compound, symmetry, functional, volume [Å³ per atom], measured
Sc3RhIr2Sn3, "P-62m, hexagonal", DFT (r2SCAN), 18.6, -
SrNi6As2, P4/mmm, DFT (r2SCAN), 14.9, -
RhTiRuO6, P-31c, DFT (r2SCAN), 10.2, -
RbCu2RhCl8, "P-3, trigonal", r²SCAN+rVV10, 22.9, -
BaPt4Sb6, "C2/c, monoclinic", r²SCAN+rVV10, 24.5, -
Zr4NiAu, P4/mcc, DFT (r2SCAN), 19.8, -
SrAg7F12, "Cm, monoclinic", DFT (r2SCAN), 15.1, -
Rb3PO4, Pnma, DFT (r2SCAN), 19.1, -
Zr2Ni2Si3, Cmcm, DFT (r2SCAN), 14.7, -
CaMoF6, "C2/m, monoclinic", r²SCAN+U, 17.8, -
C10H10CuN6O6, "P-1, triclinic", r²SCAN+rVV10, 10.5, -
α-Mg3Bi2, -, r²SCAN+rVV10, 27.6, -
HfCoRhSn, "F-43m, cubic", DFT (r2SCAN), 16.2, -
CsMnI2Cl, "P4/mmm, tetragonal", r²SCAN+U+rVV10, 34.7, -
NbMo14Al, "Cmmm, orthorhombic", DFT (r2SCAN), 15.7, -
HfIrPtCu, Pmmm, DFT (r2SCAN), 15.1, -
C24H26Co, "P-1, triclinic", r²SCAN+rVV10, 9.0, -
LiFeCr4O8, F-43m, r²SCAN+U, 10.2, -
Ag4Ga2Al3, "P3m1, trigonal", DFT (r2SCAN), 16.9, -
YSc4Mg15, "P4/mmm, tetragonal", DFT (r2SCAN), 23.4, -
C3H7NNiO7, "P2_12_12_1, orthorhombic", r²SCAN+U+rVV10, 9.7, "volume = 9.93 Å³/atom (293 K, diffraction)"
Nd2Ti4O11, "C2/c, monoclinic", DFT (r2SCAN), 12.3, -
CeYBr6, "C2/m, monoclinic", r²SCAN+rVV10, 34.9, -
Pd6Pt2Al, "P4_2/mnm, tetragonal", DFT (r2SCAN), 14.8, -
Nb12GaSn3, "Pmmm, orthorhombic", DFT (r2SCAN), 18.3, -
RbIrTe2, R-3m, r²SCAN+rVV10, 28.9, -
Cr4Rh4Ir5, "I4/m, tetragonal", DFT (r2SCAN), 13.7, -
Ti2RuIr, "Fm-3m, cubic", DFT (r2SCAN), 14.6, -
C9H6N2O, "P-1, triclinic", r²SCAN+rVV10, 10.6, -
Pt5Ag3, "C2/m, monoclinic", DFT (r2SCAN), 15.9, -
CsTlCaF6, "Imma, orthorhombic", DFT (r2SCAN), 21.1, -
Ti2VRu3, "P4/mmm, tetragonal", DFT (r2SCAN), 14.1, -